According to HSE06+D3, GdMnO3 [Pnma] has a net moment of 0.60 μB per atom.
Measurements on C (Fd-3m) find a volume of 5.67 Å³/atom (313 K, diffraction). At the rVV10 level, cubic diamond (C) shows a volume of 5.7 Å³ per atom.
At the r2SCAN+rVV10 level, Fe2MnGa [Fm-3m, no. 225] shows a cohesive energy of 4.15 eV per atom.
At the r2SCANh level, farringtonite Mg3(PO4)2 shows a theoretical least direct gap of 6.92 eV.
According to revPBE, HgIn2Te4 [I-42m] has an energy of formation of -0.30 eV per atom.
Measurements on BaZnOS (Cmcm) find a = 3.962, b = 12.854, c = 6.117 Å (240 K, diffraction, on the paper's own axes). According to DFT (r2SCAN), BaZnOS [Cmcm] has a lattice constant a of 3.954 Å, a lattice constant b of 12.904 Å and a lattice constant c of 6.124 Å.
In the lab, Co4Nb2O9 (P-3c1) shows an ordered moment of 3 μB (for Co, 4.2 K). At the revPBE+D3 level, corundum-type Co4Nb2O9 (remark: D3 may have made this false) shows a spin moment of Co of 2.42 μB.
Experiment gives TlGaTe2 (I4/mcm) a volume of 30.48 Å³/atom (diffraction). At the optB88-vdW level, TlGaTe2 [I4/mcm, no. 140] shows a volume of 31.7 Å³ per atom.
Experimentally, Ba2GdInTe5 (Cmc21) has a volume of 35.32 Å³/atom (153 K, diffraction). According to DFT-PBEsol, Ba2GdInTe5 [Cmc2_1, no. 36] has a volume of 35.1 Å³ per atom.
At the DFT-PBE level, delafossite CoPdO2 [R-3m, no. 166] shows an energy of formation of -0.84 eV per atom.
At the SCAN level, MnI2 [P-3m1] shows a volume of 34.9 Å³ per atom.
Measurements on Sc3In (P63/mmc) find a saturation moment per atom of 0.0338 μB. According to hybrid DFT (HSE06), hexagonal Sc3In has a net moment of 0.46 μB per atom.